## Ni1 Pt1 (space group #10)
r2SCAN results
energy of formation: -0.1 eV/atom
lab value: Ni1 Pt1 (P4/mmm): formation enthalpy -19 kJ/mol (298 K, calorimetry)

## Y6In2N (space group Fm-3m)
r²SCAN+rVV10 results
energy of formation: -0.8 eV/atom

## NaMg4Ta9Zn2B24 (space group P6/mmm)
r2SCAN results
density: 7.57 g/cm³
energy above competing phases: 180 meV/atom
cohesive energy: 6.23 eV/atom
states at Fermi level: 0.22 per eV per atom

## Ca8 Fe1 Nb10 O39 Ti1 Tl4 (space group #1)
r²SCAN+U results
density: 5.24 g/cm³
energy above competing phases: 36 meV/atom

## Bi2 Na3 Sb1 Se6 (space group #12)
r²SCAN+rVV10 results
net moment: 0.0 μB/atom

## Au5 Cu2 Ni1 (space group #123)
r2SCAN results
largest atomic moment: 0.68 μB
magnetisation: 0.00 T
size of the spin polarisation at Fermi level: 0.00 %
lead of parallel spins over the best other order: -13 meV per magnetic atom

## Cl2 Cu1 (space group #58)
r²SCAN+rVV10 results
shear modulus: 14 GPa
Young's modulus: 36 GPa

## Ir1 La8 Nb7 O48 Ti7 W1 (space group #1)
r²SCANh results
energy of formation: -3.3 eV/atom

## Cs2 Gd1 H6 Na1 (space group #225)
r2SCAN results
volume: 20 Å³/atom

## Al20 Ga3 Nb5 Sc2 (space group #38), (001) face, slab: large
r2SCAN results
adsorption energy of H by r2SCAN: -0.32 eV
adsorption energy of N by r2SCAN: -1.39 eV
adsorption energy of H less that of N by r2SCAN: 1.08 eV

## Al1 Hf2 Re3 (space group #194)
r2SCAN results
shear modulus: 110 GPa
Young's modulus: 287 GPa

## Ge1 Nd1 O6 Sb1 (space group #149)
r2SCAN results
volume: 13 Å³/atom

## Bi1 Pt1 Se1 (space group #198)
PBEsol results
energy of formation: -0.4 eV/atom

## Co3 Si1 (space group #63), (010) face
r2SCAN results
surface energy: 2.2 J/m2

## La2 Ru2 Sn1 Te1 Zr3 (space group #129)
r2SCAN results
volume: 25 Å³/atom

## Ba3 Ir2 O9 (space group #166), (0001) face, on: anion
r2SCAN results
adsorption energy of H on an anion: -0.97 eV

## Ni2CuP2 (space group Cmcm)
r2SCAN results
density: 6.22 g/cm³
energy above competing phases: 101 meV/atom
cohesive energy: 4.29 eV/atom
states at Fermi level: 0.46 per eV per atom

## Ga2 Te3 (space group #203)
r²SCAN+rVV10 results
energy of formation: -0.3 eV/atom
lab value: Ga2 Te3 (F-43m): formation enthalpy -199 kJ/mol (298 K, calorimetry)

## Cr1 O2 (space group #205)
r2SCAN results
density: 5.32 g/cm³
energy above competing phases: 167 meV/atom
cohesive energy: 5.07 eV/atom
states at Fermi level: 0.15 per eV per atom
lab value: Cr1 O2 (P42/mnm): cohesive energy 5.16 eV per atom; Cr1 O2 (tetragonal, P42/mnm): density 4.89 g/cm³ (298 K)

## Na6TlTe2 (space group P3m1)
r²SCAN+rVV10 results
volume: 31 Å³/atom

## B2 Ge4 Ni9 (space group #121)
r2SCAN results
net moment: 0.0 μB/atom

## Ba2 Ir1 O6 Ta1 (space group #225), (210) face
PBEsol results
surface energy: 1.4 J/m2

## ZnUO4 (space group P21/c)
r2SCAN results
net moment: 0.0 μB/atom

## Cd2 Cs2 O3 (space group #11), neutral vacant Cd site (Vac_Cd)
r2SCAN results
change of the net moment by a vacancy: 1.99 μB